Simulation summary

We ran DFT-r2SCAN on α-Zr in P63/mmc and found that its volume is 24 Å³/atom. When it is measured, the volume is 23.28 Å³/atom (diffraction).
We ran r2SCANh on double perovskite barium manganese tungstate in Fm-3m and found that its volume is 14 Å³/atom.